{"compound": "Hf2CoN", "space_group": "Cmcm", "system": "-2.4% uniaxial strain along [010]", "method": "r²SCAN", "unit cell dimension a [Å]": 3.150, "cell length b [Å]": 15.41, "lattice constant c [Å]": 4.502, "ρ_calc [g/cm^3]": 13.07, "mean nearest-neighbour distance [Å]": 2.295, "shortest Co–neighbor distance in the first coordination shell [Å]": 2.454}
{"compound": "Mn1 S2", "space_group": "R-3m, rhombohedral", "system": "+2.4% biaxial strain in the (0001) plane", "method": "r²SCAN+rVV10", "unit cell dimension a [Å]": 3.431, "lattice constant c [Å]": 18.36, "ρ_calc [g/cm^3]": 3.169, "mean nearest-neighbour distance [Å]": 2.358, "shortest S–neighbor distance in the first coordination shell [Å]": 2.358, "longest S–X distance (X = first-shell neighbor) [Å]": 2.358, "measured": "unstrained Mn1 S2 (hauerite (pyrite type), Pa-3): density = 3.463 g/cm³ (natural mineral, specific gravity)"}
{"compound": "Al3 V4", "space_group": "I4/mmm, tetragonal", "method": "r²SCAN", "unit cell dimension a [Å]": 3.130, "lattice constant c [Å]": 20.27, "ρ_calc [g/cm^3]": 4.761, "mean nearest-neighbour distance [Å]": 2.571}
{"compound": "Co1 Fe2", "space_group": "P-3m1, trigonal", "method": "PBEsol", "unit cell dimension a [Å]": 3.966, "lattice constant c [Å]": 4.852, "ρ_calc [g/cm^3]": 8.575, "mean nearest-neighbour distance [Å]": 2.424}
{"compound": "Co1 Si1 Ti1", "space_group": "P-62m, hexagonal", "system": "-1.2% uniaxial strain along [11-20]", "method": "r²SCAN", "unit cell dimension a [Å]": 5.963, "lattice constant c [Å]": 3.721, "ρ_calc [g/cm^3]": 5.907, "mean nearest-neighbour distance [Å]": 2.387, "shortest Si–neighbor distance in the first coordination shell [Å]": 2.291, "longest Si–X distance (X = first-shell neighbor) [Å]": 2.600}
{"compound": "In1 S1", "space_group": "Pnnm, orthorhombic", "method": "r²SCAN", "unit cell dimension a [Å]": 4.707, "cell length b [Å]": 10.66, "lattice constant c [Å]": 3.963, "ρ_calc [g/cm^3]": 4.907, "mean nearest-neighbour distance [Å]": 2.525, "shortest S–neighbor distance in the first coordination shell [Å]": 2.525, "measured": "a = 4.443, b = 10.642, c = 3.94 Å (diffraction, on the paper's own axes), density = 5.18 g/cm³"}
{"compound": "Pb2ZrTiO6", "space_group": "Cm", "system": "-1.5% biaxial strain in the (010) plane", "method": "HSE06", "unit cell dimension a [Å]": 5.884, "cell length b [Å]": 5.853, "lattice constant c [Å]": 7.836, "ρ_calc [g/cm^3]": 7.993, "mean nearest-neighbour distance [Å]": 1.999, "shortest Ti–neighbor distance in the first coordination shell [Å]": 1.815}
{"compound": "Ag3 Al1", "space_group": "Imm2, orthorhombic", "method": "PBEsol", "unit cell dimension a [Å]": 2.951, "cell length b [Å]": 9.208, "lattice constant c [Å]": 4.781, "ρ_calc [g/cm^3]": 8.962, "mean nearest-neighbour distance [Å]": 2.734, "measured": "Ag3 Al1 (Mn type (cP20), P4332): density = 8.7 g/cm³"}
{"compound": "K2 P2 Si1", "space_group": "Ibam, orthorhombic", "method": "r²SCAN", "unit cell dimension a [Å]": 6.869, "cell length b [Å]": 12.98, "lattice constant c [Å]": 6.095, "ρ_calc [g/cm^3]": 2.057, "mean nearest-neighbour distance [Å]": 2.697, "measured": "a = 6.867 Å (quoted from Eisenmann and Somer, on the paper's own axes)"}
{"compound": "WOF3", "space_group": "Cmcm", "system": "+0.8% biaxial strain in the (100) plane", "method": "r²SCAN+rVV10", "remark": "doubtful: two programs disagree under rVV10", "unit cell dimension a [Å]": 8.109}
{"compound": "Al1 Bi1 O3", "space_group": "C2/m, monoclinic", "method": "HSE06", "unit cell dimension a [Å]": 9.667, "cell length b [Å]": 3.890, "lattice constant c [Å]": 6.566, "ρ_calc [g/cm^3]": 7.726, "mean nearest-neighbour distance [Å]": 1.924, "cell angle beta (conventional cell) [°]": 98.68, "measured": "Al1 Bi1 O3 (perovskite, R3c): density = 8.201 g/cm³ (from unit-cell volume)"}
{"compound": "HfZrPtSe6", "space_group": "P3m1", "system": "+1% biaxial strain in the (0001) plane", "method": "r²SCAN+rVV10", "unit cell dimension a [Å]": 3.782, "lattice constant c [Å]": 17.73, "ρ_calc [g/cm^3]": 7.093, "mean nearest-neighbour distance [Å]": 2.631, "shortest Hf–neighbor distance in the first coordination shell [Å]": 2.675, "longest Hf–X distance (X = first-shell neighbor) [Å]": 2.677}